Computed values

The (11-20) surface of Ti2CN [R-3m] (7.5 Å film) was studied in LDA, where its mean distance to the nearest neighbour equals 2.029 Å, its distance between the film's outermost nuclei equals 6.016 Å and its shortest distance between two atoms equals 1.971 Å.
BaPbN2C2S2Cl2 [No. 6] was studied in rev-vdW-DF2, where its formation energy equals -0.82 eV/atom.
Ag5PS4I2 [No. 38] was studied in GGA-PBEsol, where its volume equals 23.0 Å³/atom.
A neutral single vacancy in hcp Ir (supercell of 36 atoms) was studied in GGA-PBEsol, where its mean outward shift of the defect site's first shell of neighbours equals -0.041 Å and its largest shift of a host atom equals 0.052 Å.
Within GGA-PBEsol, the (001) CrB-type NiB surface (film thickness 10.4 Å) is found to have a mean distance to the nearest neighbour of 1.930 Å, a distance between the film's outermost nuclei of 8.826 Å and a shortest distance between two atoms of 1.787 Å.
A neutral P interstitial in Ga5AlP3Sb3 [P3m1] (36-atom cell) was studied in GGA-PBE, where its largest shift of a host atom equals 1.210 Å.
When Mg0.5Zn0.5O (alloy, P63mc) is measured, the band gap is 4.5 eV (film). the (11-20) ordered Mg0.5Zn0.5O surface [No. 156] (film thickness 4.9 Å) was studied in GGA-PBEsol, where its calculated band gap equals 2.08 eV.
YGaAl2O6 [No. 146] was studied in MACE-MPA-0 (machine-learned potential), where its volume equals 10.3 Å³/atom.
A Ti substitutional on Nb in NbRu2Al [No. 225] (substitution level 1/8) was studied in r²SCAN, where its lattice constant a equals 6.143 Å, its mean distance from the doped site to its 8 nearest neighbours equals 2.654 Å and its change in volume per atom equals -0.598 %.
CuAgBr2 [P-4m2] was studied in GGA-PBEsol (remark: doubtful: the cell and its end members may not have kept one structure), where its energy of mixing from AgBr and CuBr in the F-43m structure equals 5.466 meV/atom.
Within r²SCAN, a neutral vacant N site in willemite-II Si3N4 (supercell of 28 atoms) is found to have a net spin moment of the cell of 1 μB and a largest spin moment on one atom of 0.103 μB.
Neutral antisite Ge on the Si sublattice (site 9 of 10) in Ge2Si5 [No. 1] (supercell of 28 atoms) was studied in GGA-PBE, where its calculated widest gap near the Fermi level equals 0.569 eV and its calculated gap between filled and empty levels equals 0.569 eV.
Within rev-vdW-DF2, a sheet of MoReS4 [Pm] (2 layers) is found to have a cleavage energy of 0.47 J/m2.
Within r2SCAN+D3(BJ), the (110) rock-salt TaC surface [No. 225] (film thickness 14.1 Å) is found to have a density of states within about 0.2 eV of the Fermi level of 0.354 states/eV per atom.
the (001) scheelite-type YAsO4 surface [No. 88] (film thickness 11.1 Å) was studied in vdW-DF, where its calculated smallest direct gap equals 3.928 eV.
Within r²SCAN, the (11-20) NiAs-type CrTe surface (film thickness 6.1 Å) is found to have a work function of 4.34 eV.
A Zr substitutional on Sc in YScInN3 [No. 156] (substitution level 1/4) was studied in PET-OMat-S (machine-learned potential), where its substitution energy equals 0.23 eV.
WC-type VN [P-6m2] was studied in GGA-PBE, where its lattice constant a equals 2.740 Å and its lattice constant c equals 2.646 Å.
Within r2SCANh, MnCdV2O7 [No. 5] (remark: not the ground state; doubtful: it includes the strain energy of another functional's geometry) is found to have an energy of mixing from Mn2V2O7 and Cd2V2O7 in the C2/m structure of 13.10 meV/atom.
Within rev-vdW-DF2, In6Se5S [No. 8] (remark: doubtful: the gap is so narrow that the bands may be inverted) is found to have a mean electron effective mass of 0.05 m_e.
Within LAK, Al3Pb [No. 221] is found to have a volume of 21.3 Å³/atom.
Within HSE, a neutral vacant Sn site (site 2 of 2) in SnC [No. 186] (supercell of 32 atoms) (remark: doubtful: the moment doesn't fit the electron count, so bands are partly filled on this k-mesh) is found to have a calculated widest gap near the Fermi level of 0.275 eV, a calculated gap between filled and empty levels of 0.000 eV, a net spin moment of the cell of 1.498 μB and a largest spin moment on one atom of 0.390 μB.
An Al substitutional on Hg (site 3 of 3) in ordered Sr1.5Ca1.5Hg2 [No. 38] (25% Al-doped) was studied in PBE+D3, where its density of states within about 0.4 eV of the Fermi level equals 0.909 states/eV per atom.
The (11-20) surface of CdHgSe2 [P3m1] (8.8 Å film) was studied in PET-OMat-S (machine-learned potential), where its surface energy equals 0.16 J/m2.